Simulation summary

Formula & Space group & Case & Functional & Calculated band-gap energy [eV] & experiment \\
\hline
HgTaF6 & P-1 & - & DD-r2SCANH with spin-orbit coupling & 6.9 & - \\
ZnFe2Te4 & I-4 & - & HSE06 & 1.1 & - \\
(NO2)2Zr4(NO3)(PO4)2(OH)F10 & P1 & - & HSE06 & 4.2 & - \\
MnTiO3 & R3c, No. 161 & - & HSE06 & 3.1 & - \\
Cd3NiCr8S16 & Cc, No. 9 & - & HSE06 & 1.6 & - \\
CoBeSi & P4/nmm, No. 129 & - & r2SCAN & 0.0 & - \\
BaHf(BO3)2 & R-3c & - & PBE0 & 7.5 & - \\
Sr2MnOS3 & P1, No. 1 & - & r2SCAN & 1.8 & - \\
Mn7C & P2/m, No. 10 & - & r2SCAN & 0.0 & - \\
Ca4VO5 & C2/m, No. 12 & - & HSE06 & 3.2 & - \\
Ba2IrO3N & Immm, No. 71 & - & r2SCAN & 0.0 & - \\
Mn2CuAl3 & C2/m & - & r2SCAN & 0.0 & - \\
ordered CrMn2Ge0.5Si0.5C & Amm2, No. 38 & - & r2SCAN & 0.0 & - \\
BiNbO4 & P213 & - & HSE06 & 5.6 & BiNbO4 (phase not stated): band gap = 2.6 eV \\
CdZn2TeSe2 & Cc & - & HSE06 & 2.0 & - \\
K2Ag4CdF16 & P422, No. 89 & - & HSE06 & 3.7 & - \\
InSbO4 & P21/c & - & r2SCAN+rVV10 & 1.7 & - \\
CaIn3Ge4 & P21/m, No. 11 & - & r2SCAN & 0.0 & - \\
AuGa3O6 & P21/c, No. 14 & - & r2SCAN & 2.1 & - \\
YFe2GaGe & I4mm & - & revTPSS & 0.0 & - \\
Ba2YNbO6 & Fm-3m & - & r2SCAN & 3.5 & band gap = 3.8 eV (powder, diffuse reflectance) \\
AlTaO4 & I41md, No. 109 & - & r2SCAN & 3.2 & - \\
Co6PtAl & R-3m, No. 166 & - & r2SCAN & 0.0 & - \\
ZnO & - & - & HSE06 & 2.5 & band gap = 3.37 eV (powder, 10 K, photoluminescence) \\
LiPd6In2B & Fm-3m, No. 225 & - & r2SCAN & 0.0 & - \\
In2GeSe4 & C2/m, No. 12 & - & HSE06 & 0.6 & - \\
CaRu2O5 & Pnma & - & HSE06 & 1.6 & - \\
BiVO4 & Ama2, No. 40 & - & an optimally tuned hybrid with spin-orbit coupling & 4.3 & - \\
MgSO3·5H2O & P-1, No. 2 & - & r2SCAN+rVV10 & 5.5 & - \\
LaF2 & I4/mmm, No. 139 & no spin & r2SCAN & 0.0 & - \\
NaAgF2 & R-3m, No. 166 & - & GW (G₀W₀@HSE06) & 5.2 & - \\
Be2(BO3)(NO3) & P1 & - & r2SCAN & 4.3 & - \\